{"formula": "CuAgBr₂Cl₂", "sg": "C2", "xc": "r2SCAN+D3(BJ)", "remark": "not the ground state; doubtful", "Voigt–Reuss–Hill shear modulus [GPa]": 8.32, "VRH-averaged elastic modulus E [GPa]": 21.71, "highest Γ-point phonon frequency of the simulation cell [cm^-1]": 289.7, "mixing energy relative to AgBrCl and CuBrCl in the P2/m structure [meV atom⁻¹]": -4.998, "ν_VRH": 0.305, "speed of sound (longitudinal, polycrystalline) [km s⁻¹]": 2.575}
{"formula": "ordered InP₀.₈Sb₀.₂", "sg": "Imm2", "xc": "PET-MAD-S 1.6 (machine-learned potential)", "Voigt–Reuss–Hill shear modulus [GPa]": 27.85, "VRH-averaged elastic modulus E [GPa]": 72.26, "ν_VRH": 0.297, "HV (empirical estimate) [GPa]": 4.206, "speed of sound (longitudinal, polycrystalline) [km s⁻¹]": 4.400, "polycrystalline shear wave velocity [km s⁻¹]": 2.365}
{"formula": "NbTi5C6", "sg": "P-3m1", "xc": "GFN1-xTB (tight binding)", "Voigt–Reuss–Hill shear modulus [GPa]": 150.2, "VRH-averaged elastic modulus E [GPa]": 379.7, "elastic constant C11 [GPa]": 465.9, "elastic constant C12 [GPa]": 158.9, "elastic constant C13 [GPa]": 179.5, "elastic constant C33 [GPa]": 442.2}
{"formula": "Cs₂PbCl₄Br₂", "sg": "I4/mmm", "xc": "LDA", "Voigt–Reuss–Hill shear modulus [GPa]": 9.45, "VRH-averaged elastic modulus E [GPa]": 24.41, "elastic constant C11 [GPa]": 31.86, "elastic constant C12 [GPa]": 10.23, "elastic constant C13 [GPa]": 16.45}
{"formula": "Al₂GaAs₃", "sg": "R3", "xc": "GFN1-xTB (tight binding)", "Voigt–Reuss–Hill shear modulus [GPa]": 29.09, "VRH-averaged elastic modulus E [GPa]": 75.66, "elastic constant C11 [GPa]": 105.0, "elastic constant C12 [GPa]": 48.12, "elastic constant C13 [GPa]": 33.67, "elastic constant C33 [GPa]": 128.5}
{"formula": "Ba2Ga3Si3In2", "sg": "C2", "xc": "PET-OMat-S (machine-learned potential)", "Voigt–Reuss–Hill shear modulus [GPa]": 15.61, "VRH-averaged elastic modulus E [GPa]": 41.98, "highest Γ-point phonon frequency of the simulation cell [cm^-1]": 238.5, "mixing energy relative to BaGa₃In and BaSi₃In in the I4mm structure [meV atom⁻¹]": 29.36, "ν_VRH": 0.344, "speed of sound (longitudinal, polycrystalline) [km s⁻¹]": 3.500}
{"formula": "ordered BaMgAl₀.₅Ga₂.₅", "sg": "C222", "xc": "MACE-MPA-0 (machine-learned potential)", "Voigt–Reuss–Hill shear modulus [GPa]": 27.40, "VRH-averaged elastic modulus E [GPa]": 67.72, "highest Γ-point phonon frequency of the simulation cell [cm^-1]": 225.0, "mixing energy relative to BaMgGa₃ and BaMgAl₃ in the I4̄m2 structure [meV atom⁻¹]": -20.25, "ν_VRH": 0.236, "speed of sound (longitudinal, polycrystalline) [km s⁻¹]": 4.079}
{"formula": "MgTlO₆I", "sg": "P312", "xc": "PBEsol", "Voigt–Reuss–Hill shear modulus [GPa]": 50.48, "VRH-averaged elastic modulus E [GPa]": 133.2, "elastic constant C11 [GPa]": 223.3, "elastic constant C12 [GPa]": 99.84, "elastic constant C13 [GPa]": 77.31}
{"formula": "NbMo₂", "sg": "Fd3̄m", "xc": "SevenNet-0 (machine-learned potential)", "Voigt–Reuss–Hill shear modulus [GPa]": 25.35, "VRH-averaged elastic modulus E [GPa]": 72.83, "elastic constant C11 [GPa]": 212.4, "elastic constant C12 [GPa]": 181.7, "elastic constant C44 [GPa]": 35.48, "highest Γ-point phonon frequency of the simulation cell [cm^-1]": 272.6}
{"formula": "CaWSeO3", "sg": "P1", "xc": "PBEsol", "Voigt–Reuss–Hill shear modulus [GPa]": 20.95, "VRH-averaged elastic modulus E [GPa]": 56.30, "highest Γ-point phonon frequency of the simulation cell [cm^-1]": 887.7, "ν_VRH": 0.343, "speed of sound (longitudinal, polycrystalline) [km s⁻¹]": 3.907, "polycrystalline shear wave velocity [km s⁻¹]": 1.908}
{"formula": "Au₂Ag₈InSb", "sg": "C2/m", "xc": "MACE-MPA-0 (machine-learned potential)", "Voigt–Reuss–Hill shear modulus [GPa]": 18.15, "VRH-averaged elastic modulus E [GPa]": 50.59, "highest Γ-point phonon frequency of the simulation cell [cm^-1]": 135.1, "mixing energy relative to AuAg₄In and AuAg₄Sb in the Cmmm structure [meV atom⁻¹]": 2.632, "ν_VRH": 0.393, "speed of sound (longitudinal, polycrystalline) [km s⁻¹]": 3.079}
{"formula": "calcite-type magnesium carbonate", "expt.": "shear modulus = 69.9 GPa (Brillouin scattering), Young's modulus = 169.7 GPa (magnesite), C11 = 259 GPa (ultrasonic), C12 = 76 GPa (Brillouin scattering), C13 = 61 GPa (Brillouin scattering)", "xc": "r2SCAN", "Voigt–Reuss–Hill shear modulus [GPa]": 73.73, "VRH-averaged elastic modulus E [GPa]": 183.7, "elastic constant C11 [GPa]": 276.2, "elastic constant C12 [GPa]": 78.27, "elastic constant C13 [GPa]": 62.46}